A neutral argon interstitial defect in Cs2NaVI6 (P-3m1) (30-atom cell) was studied in MS-PBEl, where its electron spin polarization in an energy window around EF equals 85.78 %, its net magnetic moment of the simulation cell (spin only) equals 6 μ_B and its maximum site-projected spin moment equals 2.031 μ_B.

the V4W5 (010) surface (C2/m) (8.6 Å film) was studied in r2SCAN+SOC (remark: doubtful: it includes the strain energy of another functional's geometry), where its surface energy σ equals 3.22 J m-2.

Within r2SCAN+SOC, carbon incorporated on the nitrogen sublattice (4-fold site) in LaZrTaN3 (P21/m) (1 in 12) is found to have a N(E) within ~0.4 eV of EF of 0.327 states/eV per atom.

Arsenic incorporated on the oxygen sublattice (site 1 of 3) in BaTiV2O8 (C2/m) (1 in 32) was studied in r2SCAN meta-GGA, where its cell parameter a equals 8.822 Å, its unit-cell parameter b equals 5.596 Å, its length of lattice vector c equals 7.578 Å and its change in average atomic volume equals 1.453 %.

Al7P2AsSb4 (R3m) was studied in r2SCAN meta-GGA, where its cell parameter a equals 4.176 Å and its length of lattice vector c equals 71.78 Å.

Rhenium incorporated on the tungsten sublattice (site 5 of 5) in W5MoIr5Cu (Pm) (1 in 10) was studied in DFT (PBEsol), where its energy of substitution equals -0.07 eV.

NbW2SSe5 (Cm) was studied in DFT-LDA, where its N(E) within ~0.4 eV of EF equals 0.363 states/eV per atom.

Nb substituting for Ca in CaGe2O5 (P-1) (16.7% Nb) was studied in WC (remark: doubtful: the moment doesn't fit the electron count, so bands are partly filled on this k-mesh), where its net magnetic moment of the simulation cell (spin only) equals 1.994 μ_B and its maximum site-projected spin moment equals 1.594 μ_B.

Within r2SCAN meta-GGA, Sr5SnSe6 (C2/m) (remark: doubtful) is found to have a conduction-band effective mass of 0.41 m_0.

the Mg4La5Al (110) surface (P4/mmm) (10.9 Å film) was studied in r2SCAN meta-GGA, where its vacuum work function equals 3.11 eV.

PtCu3 (P63/mmc) was studied in DFT-LDA (remark: doubtful: it includes the strain energy of another functional's geometry), where its formation energy per atom equals -0.10 eV atom⁻¹. Experiment gives PtCu3 (Pm-3m) a formation enthalpy of -43.2 kJ/mol.

Within DFT (PBEsol), silicon incorporated on the germanium sublattice (site 2 of 3) in ordered Sn0.4Ge0.6 (C2/m) (1 in 18) is found to have a N(E) within ~0.4 eV of EF of 0.132 states/eV per atom.